Calculated properties

| crystal | symmetry | system | functional | remark | result | experiment |
|---|---|---|---|---|---|---|
| trigonal NbWS2Se2 | No. 156 | - | PBE+D3(BJ) | - | mean atomic volume 19.2 Å3/atom | - |
| cubic Mn8Hg4B | No. 227 | - | DFT-PBE | - | formation energy 0.71 eV atom⁻¹ | - |
| tetragonal Sr2HfRuO6 | No. 87 | +1% biaxial strain in the (001) plane | DFT-PBE | - | DOS within ~0.2 eV of EF 0.270 states/eV per atom; electron spin polarization in an energy window around EF -97.78 %; maximum site-projected spin moment 1.408 Bohr magnetons | - |
| hexagonal cesium fluoride | No. 194 | - | PBE+SOC | - | polycrystalline shear modulus in the Voigt-Reuss-Hill approximation 4.18 GPa; VRH Young's modulus 11.68 GPa; total energy with respect to the NaCl-type structure 37.23 meV atom⁻¹; Poisson's ratio (Voigt–Reuss–Hill average) 0.398 | CsF (Fm-3m): Poisson's ratio 0.318 (Voigt-Reuss-Hill average of Haussühl's measured elastic constants); CsF (NaCl structure, Fm-3m): shear modulus 9.61 GPa (polycrystal, 298 K, Voigt-Reuss-Hill average of single-crystal constants, from single-crystal elastic constants), Young's modulus 25.41 GPa (polycrystal, 298 K, Voigt-Reuss-Hill average of single-crystal constants, from single-crystal elastic constants) |
| orthorhombic TiTa | No. 65 | +3% uniaxial strain along [100] | DFT-PBEsol | - | a-axis length 3.330 angstrom; cell length b 4.531 angstrom; unit-cell parameter c 4.533 angstrom; D_calc 11.11 g/cm^3; mean distance to the closest neighbouring atom 2.812 angstrom; shortest Ta–neighbor distance in the first coordination shell 2.812 angstrom | - |
| monoclinic KH2PO3Te | No. 8 | -1.2% uniaxial strain along [010] | HSE06@PBE | - | theoretical direct band gap 4.140 eV | - |
| gamma′-tetracobalt nitride | - | on the lattice of Mn4N | DFT-r2SCAN | - | theoretical Eg 0.00 eV | - |
| monoclinic Ni3Al4 | No. 12 | +2.4% biaxial strain in the (100) plane | EAM (force field) | - | mean atomic volume 14.2 Å3/atom | - |
| monoclinic ScYN2 | No. 12 | - | vdW-DF | - | theoretical Eg 0.15 eV | - |
| Zn8S5Se3 | P3m1 | -2% uniaxial strain along [1-100] | HSE06@PBE | - | theoretical Eg 2.41 eV | - |
| Ba3Ga3Si2VO14 | P321 | - | DFT-PBEsol | - | mean atomic volume 13.7 Å3/atom | - |
| tetragonal GeZrSi2O8 | No. 119 | - | DFT-PBEsol | without LO-TO splitting | highest optical phonon frequency at Γ 1056 1/cm | - |